First-principles data

r2SCANh predicts that orthorhombic In$_{2}$SnTeO$_{8}$ (Cmmm) (at 6 GPa) has a calculated band gap of 2.67 eV.

MS-B86bl gives trigonal LaZrPt$_{2}$Ge$_{2}$ (P$\bar{3}$m1) a calculated band gap of 0.00 eV.

PBEsol+D4 predicts that CsHF (C2/m) has a calculated band gap of 5.65 eV.

GW (G₀W₀@r2SCAN) predicts that orthorhombic Ba$_{2}$CdO$_{3}$ (Immm) has a calculated band gap of 2.99 eV.

As measured, unstrained HgTe (F-43m) has a band gap of 0.0 eV (300 K). DFT-PBEsol predicts that cubic HgTe (F$\bar{4}$3m) (+1.5% biaxial strain in the (110) plane, other dimensions held) has a calculated band gap of 0.00 eV.

In the lab, unstrained ScCuO2 (3-layer polytype, R-3m) shows an optical gap of 3.88 eV (powder, UV-vis absorption spectra). optB88-vdW predicts that 3R-ScCuO$_{2}$ (+1% biaxial strain in the (11-20) plane) has a calculated band gap of 2.37 eV.

DD-r2SCANH predicts that monoclinic Li$_{2}$HgSnSeTe$_{3}$ (Cm) (+2.4% uniaxial strain along [010]) has a calculated band gap of 1.32 eV.

DFT-PBEsol predicts that orthorhombic SrZnGa$_{2}$Sn (Imm2) has a calculated band gap of 0.00 eV.